When the gadolinium magnesium zirconium oxide Gd$_{2}$MgZrO$_{6}$ (No. 146) is calculated with HSE06, the calculated E$_{g}$ is 6.11 eV.
We ran r²SCAN on SrCaSn (Pnma) and found that its calculated E$_{g}$ is 0.60 eV.
We ran HSE06 on the thallium tantalum fluoride TlTaF$_{8}$ (No. 15) and found that its calculated E$_{g}$ is 4.31 eV.
When the actinium beryllium oxide Ac$_{4}$Be$_{3}$O$_{9}$ (No. 146) is calculated with HSE06, the calculated E$_{g}$ is 5.42 eV.
When the thallium lead chloride TlPbCl$_{3}$ (No. 62) is calculated with r²SCAN, the calculated E$_{g}$ is 3.15 eV.
When LaYB$_{2}$O$_{6}$ (No. 2) is calculated with HSE06, the calculated E$_{g}$ is 6.73 eV.
When Ba$_{3}$SrIn$_{2}$Ta$_{2}$O$_{12}$ (No. 224) is calculated with r²SCAN, the calculated E$_{g}$ is 4.81 eV.
We ran HSE06 on the strontium platinum oxide Sr$_{2}$PtO$_{4}$ (No. 61) and found that its calculated E$_{g}$ is 2.04 eV.
We ran HSE06 on the thallium holmium tungsten oxide TlHoW$_{2}$O$_{8}$ (No. 15) (remark: 4f levels left out) and found that its calculated E$_{g}$ is 4.04 eV.
We ran DD-RSH-CAM with spin-orbit coupling on Ca3Cd2As2Se2 (Pnnm) and found that its calculated E$_{g}$ is 1.69 eV.
We ran HSE06 on Ba$_{2}$SrZrW$_{2}$O$_{5}$N$_{4}$ (No. 9) and found that its calculated E$_{g}$ is 1.90 eV.
We ran HSE06 on the rubidium potassium oxide RbKO (No. 62) and found that its calculated E$_{g}$ is 3.59 eV.
When pyrochlore Lu2V2O7 (Fd-3m) is calculated with HSE06, the calculated E$_{g}$ is 2.06 eV.
We ran HSE06 on Ca$_{5}$Si$_{2}$O$_{8}$F$_{2}$ (No. 14) and found that its calculated E$_{g}$ is 6.49 eV.
When Tl$_{3}$InTiGeO$_{10}$ (No. 26) is calculated with HSE06, the calculated E$_{g}$ is 2.10 eV.
We ran HSE06 on the beryllium fluoride BeF$_{2}$ (No. 63) and found that its calculated E$_{g}$ is 10.91 eV.
When the lanthanum copper tin sulfide La$_{3}$CuSnS$_{7}$ (No. 173) is calculated with r²SCAN, the calculated E$_{g}$ is 2.10 eV.
When the tantalum tungsten carbide Ta$_{3}$W$_{4}$C$_{2}$ (No. 139) is calculated with r²SCAN, the calculated E$_{g}$ is 0.00 eV.
We ran HSE06 on the nickel titanium oxide NiTi$_{11}$O$_{24}$ (No. 47) and found that its calculated E$_{g}$ is 1.77 eV.
When the barium tin nitride BaSnN$_{2}$ (No. 129) is calculated with HSE06, the calculated E$_{g}$ is 1.03 eV.
When CaMn$_{3}$GaAl$_{7}$Te$_{16}$ (No. 1) is calculated with HSE06, the calculated E$_{g}$ is 2.06 eV.
When the silver hafnium fluoride Ag$_{5}$Hf$_{2}$F$_{13}$ (No. 2) is calculated with HSE06, the calculated E$_{g}$ is 3.35 eV.
When Ba$_{8}$NiTa$_{16}$O$_{24}$(PO$_{3}$)(PO$_{4}$)$_{15}$ (No. 146) is calculated with r²SCAN, the calculated E$_{g}$ is 1.01 eV.
We ran r²SCAN on MoPO4 (Cmcm) and found that its calculated E$_{g}$ is 1.91 eV.
We ran HSE06 on the lithium indium oxide LiInO$_{2}$ (No. 3) and found that its calculated E$_{g}$ is 3.07 eV. As measured, LiInO2 (I41/amd) has an optical gap of 4.0 eV (from a Tauc plot, at an unstated temperature, by diffuse reflectance, on a powder).
When In$_{2}$Te$_{2}$S (No. 44) is calculated with G0W0 with spin-orbit coupling, the calculated E$_{g}$ is 1.88 eV.
When Ag$_{2}$SiS$_{3}$ (No. 14) is calculated with HSE06, the calculated E$_{g}$ is 2.53 eV.
We ran r²SCAN on the Pa-Pt-Ga compound PaPt$_{2}$Ga (No. 62) (without spin polarization) and found that its calculated E$_{g}$ is 0.00 eV.
When Na$_{2}$BaBi$_{3}$ReO$_{13}$ (No. 147) is calculated with HSE06, the calculated E$_{g}$ is 2.66 eV.
When CuMg$_{7}$Zn$_{8}$Be$_{15}$AlTe$_{32}$ (No. 111) is calculated with HSE06, the calculated E$_{g}$ is 2.84 eV.
When the rhodium bismuth antimonide Rh$_{2}$BiSb (No. 11) is calculated with HSE06, the calculated E$_{g}$ is 0.00 eV.
When LiSr2AgTe2F2 (P-4m2) is calculated with HSE06, the calculated E$_{g}$ is 2.80 eV.